K2HgO2 (I4/mmm), (110) surface; learned potential, on a structure that it relaxed and DFT didn't; H2O adsorption energy E_ads by machine-learned force field (MLFF-optimised geometry, not re-optimised with DFT): -0.70 eV
Cu1 Mn1 O4 V1 (Cmcm); r2SCAN+U+rVV10; fully quasiharmonic direction-averaged coefficient of linear thermal expansion at room temperature (r²SCAN+U): 11.2 ×10⁻⁶ K⁻¹; percentage of the positive CTE contribution offset by negative-Grüneisen modes at room temperature (r2SCAN+U): 1 %
Ba4 O10 Sn3 (Cmce), start: HSE06; G₀W₀@HSE06 (with r2SCAN's spin-orbit coupling added); minimum direct G0W0 band gap with spin-orbit coupling (HSE06 starting point): 5.69 eV; Eg^dir − Eg (HSE06+G0W0, with SOC): 0.06 eV
Ge1 S1 Y2 (R-3m); r2SCAN meta-GGA; K0: 75 GPa
Ge2As2Te5 (P-3m1); HSE06 with spin-orbit coupling; energy gap Eg from HSE06 with spin-orbit interaction: 0.22 eV; signed inversion gap at the HSE06 level (positive if normal, negative if inverted): 0.25 eV
AgCd2InS4 (I-42m); the Wannier-Mott model (on r2SCAN's masses and permittivity) (remark: by the Wannier-Mott model); computed excitonic binding energy entering the optical bandgap: 0.04 eV
YSc3O6 (Ia-3); HSE06 hybrid DFT; E_form: -3.70 eV/atom
Te6 Tl2 Zr3 (C2/m); r2SCAN+rVV10; E_form: -0.86 eV/atom
Ba7SnTa16O48 (P-31m); r2SCANh; computed band gap: 4.86 eV
CBTS (P3121); HSE06 hybrid DFT; computed Eg (direct): 1.65 eV; computed energy gap including spin-orbit interaction: 1.63 eV; vs observed: band gap 1.96 eV (powder)
silicon monoselenide (Pmna); HSE06 hybrid DFT; computed Eg (direct): 1.13 eV
mercury indium sulfide thiospinel; HSE06 hybrid DFT; computed Eg (direct): 1.70 eV; computed energy gap including spin-orbit interaction: 1.42 eV; vs observed: smallest direct gap 1.75 eV (optical reflection), band gap 2.0 eV (spinel)